Computed values

We ran HSE06 on GaB2P3 (space group P3m1) (under an applied pressure of 4 GPa) and found that its calculated band gap is 0.6 eV.
We ran r2SCAN on Ti2RuZn (space group P4/mmm) (under uniaxial strain of -1% in the [001] direction) and found that its volume is 15 Å³/atom.
When Zr4CdGa (space group I422) (under uniaxial strain of +1% in the [110] direction) is calculated with PBEsol, the density of states within about 0.2 eV of the Fermi level is 0.955 states/eV per atom, the energy relative to the unstrained cell is 0.544 meV/atom and the uniaxial stress, positive in tension is 1.095 GPa.
We ran HSE06 on Ba3Lu4O9 (space group R3) ((10-10) in-plane biaxial strain of +2.4%) and found that its calculated band gap is 4.9 eV. Measurements on unstrained Ba3Lu4O9 (R3) find a band gap of 5.64 eV (powder, diffuse reflectance).
We ran r2SCAN on ScBiO4 (space group P2/c) and found that its static dielectric constant is 18.
We ran PET-OMat-S (machine-learned potential) on ScCu4In (space group F-43m) (under uniaxial strain of +1.6% in the [001] direction) and found that its volume is 15 Å³/atom.
We ran r2SCAN on VGaF6 (space group R-3) (remark: without LO-TO splitting) and found that its highest zone-center phonon is 651 cm-1.
When Rh3Zn (space group P4/mmm) is calculated with r2SCAN, the volume is 14 Å³/atom.
When Ta3Rh5 (space group Cmmm) (-0.8% biaxial strain in the (001) plane) is calculated with r2SCAN, the volume is 15 Å³/atom.
When BaPb3Sb2O (space group I4mm) is calculated with SevenNet-0 (machine-learned potential), the formation energy is -0.6 eV/atom.
We ran r2SCAN on TaTiN2 (space group Cmc21) and found that its density is 10.41 g/cm³, its mean distance to the nearest neighbour is 2.176 Å, its lattice constant a is 5.566 Å, its lattice constant b is 5.827 Å, its lattice constant c is 5.052 Å and its mean distance from the Ti site to its 6 nearest neighbours is 2.185 Å.
When YFe2GeSi (space group I4mm) ((001) biaxial strain, ε∥ = +1.5%, ε⊥ = 0) is calculated with HSE06 (remark: doubtful: the cells may be in different spin or electronic states, so their differences needn't come from the stated change), the largest spin moment on one atom is 2.953 μB, the energy relative to the unstrained cell is -263.2 meV/atom and the mean in-plane stress, positive in tension is 0.266 GPa.